Calculated properties

Zr5MoN6 [P-3m1, No. 164]; HSE06 hybrid DFT; N(E) within ~0.4 eV of E_F 0.365 states/eV per atom
La3P2Te [Immm, No. 71]; optB86b-vdW; N(E) within ~0.4 eV of E_F 0.372 states/eV per atom
Sr2Pd2Au2Si3Ge [C2]; vdW-DF; N(E) within ~0.4 eV of E_F 0.434 states/eV per atom
Hf4SeS [Amm2]; AM05; N(E) within ~0.4 eV of E_F 0.458 states/eV per atom
iron platinum (FePt) [Pmma, No. 51]; DFT (PBEsol); N(E) within ~0.4 eV of E_F 0.832 states/eV per atom; largest local spin magnetic moment μ_spin 2.776 Bohr magnetons; vs expt.: FePt (P4/mmm): ordered moment 2.8 μB (for Fe)
Sc6Sn2SiTe3 [C2/m, No. 12], 2 GPa; DFT (PBEsol); N(E) within ~0.4 eV of E_F 0.344 states/eV per atom
ordered MoS1.75Te0.25 [R3m, No. 160]; DFT-LDA; N(E) within ~0.4 eV of E_F 0.566 states/eV per atom
SrCaY2Au4Zn4 [C2/m, No. 12], under biaxial strain of +1.2% in the (001) plane; HSE06 hybrid DFT (remark: doubtful: the average over energy may be far from the value at the Fermi level itself, and can even change the other way); N(E) within ~0.4 eV of E_F 0.524 states/eV per atom
La6N4SeS [C2/m, No. 12]; HISS; N(E) within ~0.4 eV of E_F 0.191 states/eV per atom
VB4 [C2/m, No. 12]; HSE06 hybrid DFT; N(E) within ~0.4 eV of E_F 0.251 states/eV per atom
Rh3Pd3Zn3In2Ga [Cmm2, No. 35]; HSEsol; N(E) within ~0.4 eV of E_F 0.254 states/eV per atom
Ti4CuAgAl6 [C2/m, No. 12]; DFT (PBEsol); N(E) within ~0.4 eV of E_F 0.527 states/eV per atom; shear modulus (VRH average) 72.23 GPa; Young's modulus (Voigt–Reuss–Hill average) 180.8 GPa; highest Γ-point phonon frequency of the simulation cell 368.0 cm⁻¹; energy relative to the composition-weighted average of Ti2AgAl3 and Ti2CuAl3 in their Cmmm forms 5.148 meV per atom; Poisson's ratio (Voigt–Reuss–Hill average) 0.252
In3N2 [C2/m, No. 12]; HSE06+D3(BJ); N(E) within ~0.4 eV of E_F 0.092 states/eV per atom
CdSnBiSb [Cm, No. 8]; BLYP; N(E) within ~0.4 eV of E_F 0.309 states/eV per atom
Ca2O2BrCl2 [C2/m, No. 12]; r2SCAN+rVV10; N(E) within ~0.4 eV of E_F 0.337 states/eV per atom
TaTiVN3 [P3, No. 143]; HISS+SOC; N(E) within ~0.4 eV of E_F 0.190 states/eV per atom
Hf2VPd2 [I4/mmm, No. 139]; r2SCAN meta-GGA; N(E) within ~0.4 eV of E_F 0.460 states/eV per atom; spin polarisation near the Fermi level -11.79 %; highest Γ-point phonon frequency of the simulation cell 242.5 cm⁻¹; largest local spin magnetic moment μ_spin 2.316 Bohr magnetons
Hf6ScInN2 [Amm2, No. 38]; TM; N(E) within ~0.4 eV of E_F 0.621 states/eV per atom
Sc6Li2CdGa3 [Immm, No. 71]; DFT (PBEsol); N(E) within ~0.4 eV of E_F 0.776 states/eV per atom; shear modulus (VRH average) 44.14 GPa; Young's modulus (Voigt–Reuss–Hill average) 109.6 GPa; highest Γ-point phonon frequency of the simulation cell 370.4 cm⁻¹; energy relative to the composition-weighted average of Sc2CdGa and Sc2LiGa in their Fm-3m forms -7.797 meV per atom; Poisson's ratio (Voigt–Reuss–Hill average) 0.241
HfMoGe [Pnma, No. 62], +1.5% strain applied along the [010] axis; HSE06 hybrid DFT; N(E) within ~0.4 eV of E_F 0.319 states/eV per atom; strain-induced change in total energy 1.611 meV per atom; uniaxial stress (tension positive) 2.109 GPa
SnPb5Si2 [I-4, No. 82]; HSE06 hybrid DFT; N(E) within ~0.4 eV of E_F 0.123 states/eV per atom
MgAlIn2 [F222, No. 22]; HSE06 hybrid DFT; N(E) within ~0.4 eV of E_F 0.359 states/eV per atom; highest Γ-point phonon frequency of the simulation cell 201.3 cm⁻¹; energy relative to the composition-weighted average of MgIn3 and MgAl3 in their I4/mmm forms 61.49 meV per atom
TaNbAsSb [Imm2, No. 44]; optPBE-vdW; N(E) within ~0.4 eV of E_F 0.360 states/eV per atom
NbVN2 [Pmm2, No. 25], superlattice, 2/2 stacking; r2SCAN meta-GGA; N(E) within ~0.4 eV of E_F 0.185 states/eV per atom